Q: What does HSE06 give for perovskite RbMnF3 (Pm-3m) (remark: in its own antiferromagnetic order)?
A: The total magnetic moment per atom is 0.00 μ_B/atom.

Task: estimate the AM05 result for LaNi12B6 (Cmc21).
Answer: total magnetic moment per atom 0.00 μ_B/atom

Q: What does r²SCAN+rVV10 give for CuSiO3·H2O (R-3) (remark: in its own antiferromagnetic order)?
A: The total magnetic moment per atom is 0.00 μ_B/atom.

Q: What does vdW-DF3-opt2 give for rock-salt chromium nitride (Fm-3m) (remark: in its own antiferromagnetic order)?
A: The total magnetic moment per atom is 0.00 μ_B/atom.

Task: estimate the AM05 result for FeB-type lanthanum monosilicide (Pnma).
Answer: total magnetic moment per atom 0.00 μ_B/atom

Task: estimate the rVV10 result for schafarzikite (FeSb2O4) (remark: in its own antiferromagnetic order).
Answer: total magnetic moment per atom 0.00 μ_B/atom

Task: estimate the OFR2 result for Co3Sn2S2 (R-3m).
Answer: total magnetic moment per atom 0.14 μ_B/atom
As measured, it has a saturation moment per atom of 0.1314 μB (single crystal, magnetisation).

Q: What does vdW-DF3-opt2 give for Cr5Ge3 (I4/mcm) (remark: in its own antiferromagnetic order)?
A: The total magnetic moment per atom is 0.00 μ_B/atom.

Q: What does revPBE give for KEuPSe4 (P21/m) (remark: in its own antiferromagnetic order)?
A: The total magnetic moment per atom is 0.00 μ_B/atom.

Task: estimate the AM05 result for hcp gadolinium (P63/mmc) (remark: in its own antiferromagnetic order).
Answer: total magnetic moment per atom 0.00 μ_B/atom
In the lab, it shows a saturation moment per atom of 7.63 μB (hcp).

Q: What does r²SCAN+D3 give for uranium tetraboride (P4/mbm) (remark: in its own antiferromagnetic order)?
A: The total magnetic moment per atom is 0.00 μ_B/atom.

Q: What does LAK give for CuHg(SeO3)2 (P21/c) (remark: in its own antiferromagnetic order)?
A: The total magnetic moment per atom is 0.00 μ_B/atom.